Simulation summary

[r2SCAN] In2Ga2PAs3 (Pm), neutral In monovacancy (V_In) (site 3 of 4), 32-atom cell: theoretical widest band gap in the vicinity of the Fermi level = 0.416 eV, theoretical E_gap (HOMO-LUMO) = 0.000 eV
[r2SCAN] HgZn3SSe3 (P1), substitutional P impurity at the Se site (P_Se) (next to 4 Zn), 1 in 12: theoretical widest band gap in the vicinity of the Fermi level = 1.051 eV, theoretical E_gap (HOMO-LUMO) = 0.000 eV
[MGGAC] SnGeSi2Se8 (C2): theoretical widest band gap in the vicinity of the Fermi level = 2.676 eV, theoretical E_gap (HOMO-LUMO) = 2.676 eV
[r2SCANh] SrSnF6 (P312), substitutional Pb impurity at the Sn site (Pb_Sn), 1 in 6: theoretical widest band gap in the vicinity of the Fermi level = 6.240 eV, theoretical E_gap (HOMO-LUMO) = 6.240 eV
[B1WC] Hg3S2F2 (I213), O substituting for F, 25% O: theoretical widest band gap in the vicinity of the Fermi level = 0.911 eV, theoretical E_gap (HOMO-LUMO) = 0.000 eV, total magnetization of the cell = 1 μB, largest single-site spin moment (m_max) = 0.578 μB
[rVV10] tritin tetroxide (P21/c): theoretical widest band gap in the vicinity of the Fermi level = 2.044 eV, theoretical E_gap (HOMO-LUMO) = 2.044 eV; vs experiment: Sn3O4 (P21/c): band gap = 2.46 eV (powder, nanostructure, UV-vis diffuse reflectance)
[HSE06] Sc4CdZnO8 (F-43m), neutral O self-interstitial (O_i), 28-atom cell: theoretical widest band gap in the vicinity of the Fermi level = 4.474 eV, theoretical E_gap (HOMO-LUMO) = 4.474 eV
[MS1] Na2H4AlO4Cl (P4/nmm): theoretical widest band gap in the vicinity of the Fermi level = 5.390 eV, theoretical E_gap (HOMO-LUMO) = 5.390 eV
[RS-DDH] ZrTiGe2O8 (Cmm2), substitutional Pd impurity at the Ge site (Pd_Ge) (site 1 of 2), 1 in 4: theoretical widest band gap in the vicinity of the Fermi level = 2.866 eV, theoretical E_gap (HOMO-LUMO) = 2.866 eV
[DD-r2SCANH] CdSnO2 (P21/m), In substituting for Sn (site 1 of 2), 1 in 8: theoretical widest band gap in the vicinity of the Fermi level = 1.199 eV, theoretical E_gap (HOMO-LUMO) = 1.199 eV, total magnetization of the cell = 1 μB, largest single-site spin moment (m_max) = 0.075 μB
[HSE06+D3(BJ)] BaBi2F12 (P-1), neutral F monovacancy (V_F) (site 5 of 6), 30-atom cell (remark: doubtful: a label or description may not fit the structure that was computed): theoretical widest band gap in the vicinity of the Fermi level = 3.524 eV, theoretical E_gap (HOMO-LUMO) = 1.743 eV
[PBEsol] Mo2SSe2Te, substitutional Sb impurity at the Se site (Sb_Se) (site 2 of 2) in a sheet, 1 in 12: theoretical widest band gap in the vicinity of the Fermi level = 1.056 eV, theoretical E_gap (HOMO-LUMO) = 0.000 eV